Task: estimate the HSE06 hybrid DFT result for the ZnInNO(010) surface (Pmc2₁, orthorhombic) (t_film = 5.8 Å) (remark: doubtful: the cells may differ in a second way, such as a distortion that only some of them made, so their differences needn't come from the stated change).
Answer: theoretical smallest direct gap 1.945 eV

Q: What does r2SCAN meta-GGA give for the point defect Cᵢ⁰ in BaCo₂B₂ (I4/mmm, tetragonal) (cell size N_atoms = 25)?
A: The largest shift of a host atom is 0.600 Å.

Task: estimate the GGA-PBEsol result for VCr₂Co₄Rh (I4/mmm, tetragonal).
Answer: theoretical band gap 0.00 eV

Task: estimate the vdW-DF-C09 result for the (001) surface of NbV2Ga2 (C2/m) (4.8 Å film).
Answer: density of states within about 0.2 eV of the Fermi level 0.954 states/eV per atom, spin polarisation near the Fermi level 46.78 % and largest spin moment on one atom 2.233 μB

Q: What does PET-MAD-S 1.6 (machine-learned potential) give for Hf₄NbMoC₄N₂ (C2, monoclinic)?
A: The transverse speed of sound in a polycrystal is 3.510 km/s and the elastic Debye temperature is 513.8 K.

Q: What does r2SCAN meta-GGA give for the In₄GaAs₅(100) surface (I-4, tetragonal) (t_film = 14.2 Å)?
A: The ionization energy is 4.80 eV.

Task: estimate the GGA-PBEsol result for W₂RuNi (I4/mmm, tetragonal).
Answer: bulk modulus 310 GPa

Q: What does GGA-PBEsol give for LaRhGa (P4/nmm, tetragonal)?
A: The density of states within about 0.2 eV of the Fermi level is 0.751 states/eV per atom, the shear modulus (Hill average) is 32.23 GPa, the Young's modulus (Hill average) is 84.14 GPa, the elastic constant C11 is 134.4 GPa, the elastic constant C12 is 61.81 GPa and the elastic constant C13 is 42.25 GPa.

Q: What does HSEsol give for the Ga₂Si₂O₇(010) surface (P2₁/c, monoclinic) (t_film = 9.4 Å)?
A: The electron affinity is 4.51 eV.

As measured, BaZnSn (P63/mmc) has a volume of 31.37 Å³/atom (diffraction).
Q: What does MACE-MPA-0 (machine-learned potential) give for BaZnSn (P6₃/mmc, hexagonal)?
A: The volume is 32.2 Å³/atom.

Task: estimate the GGA-PBEsol result for a neutral O interstitial in Zr4CO (Pnc2) (24-atom cell).
Answer: density of states within about 0.4 eV of the Fermi level 0.656 states/eV per atom

Experiment gives CsAgO (I4/mmm) a = 10.243, c = 6.168 Å.
Task: estimate the r2SCAN meta-GGA result for CsAgO (I4/mmm, tetragonal).
Answer: lattice constant a 10.26 Å and lattice constant c 6.193 Å

Task: estimate the GGA-PBEsol result for YZrCo₂ (P4/mmm, tetragonal).
Answer: density of states within about 0.4 eV of the Fermi level 0.835 states/eV per atom, spin polarisation near the Fermi level -4.21 % and largest spin moment on one atom 0.514 μB

Task: estimate the PBEsol+SOC result for a thin (001)-oriented layer of Cr₂ZrS₄ (~11 Å thick, indexed on the ordered crystal's axes, outermost S replaced by O).
Answer: net moment 0.65 μB/atom

Q: What does PET-OMat-S (machine-learned potential) give for Cu₂NiAu₃Ag₃In₆ (R3, rhombohedral)?
A: The volume is 20.0 Å³/atom.

Task: estimate the GGA-PBEsol result for Sc₄Ti₂Zn₇ (R3m, rhombohedral).
Answer: energy of formation -0.21 eV/atom

Task: estimate the PBEsol+DMFT result for TiMoS₂Se₂ (P3m1, trigonal).
Answer: largest lasting moment of a d shell in the paramagnet 0.078 μB and largest instantaneous moment of a d shell 1.760 μB

Task: estimate the r²SCAN+SOC result for the Ca₂BiAs(110) surface (P4/mmm, tetragonal) (t_film = 12.5 Å).
Answer: theoretical band gap 0.00 eV

Task: estimate the HSE06 hybrid DFT result for CaIn₂TeS₃ (C2, monoclinic).
Answer: mean distance from Te to its 2 nearest neighbours 2.782 Å and mean distance from S to its 2 nearest neighbours 2.487 Å

Task: estimate the optB86b-vdW result for the point defect V_As⁰ (site 2 of 3) in Al₅As₃Sb₂ (R3m, rhombohedral) (relative to the pure elements, supercell of 40 atoms) (remark: doubtful: it includes the strain energy of another functional's geometry).
Answer: defect formation energy 3.16 eV

Task: estimate the r2SCAN meta-GGA result for TiRhZn (P-3m1, trigonal).
Answer: lattice constant a 4.360 Å, lattice constant c 5.253 Å, density 8.299 g/cm³, mean distance to the nearest neighbour 2.589 Å and shortest distance between two atoms 2.570 Å

Q: What does LAK give for the point defect Nb_Ta in TaSiC₂ (P-4m2, tetragonal) (1 in every 8 substituted)?
A: The density of states within about 0.4 eV of the Fermi level is 0.241 states/eV per atom.

Q: What does DFT-LDA give for a thin (11-20)-oriented layer of Y₂CuAs₂ (~8 Å thick, indexed on the ordered crystal's axes, outermost Cu replaced by Ag)?
A: The work function is 3.73 eV.

Q: What does HSE12+SOC give for Hf₂VN₃ (P-3m1, trigonal) (remark: doubtful)?
A: The theoretical band gap is 0.00 eV.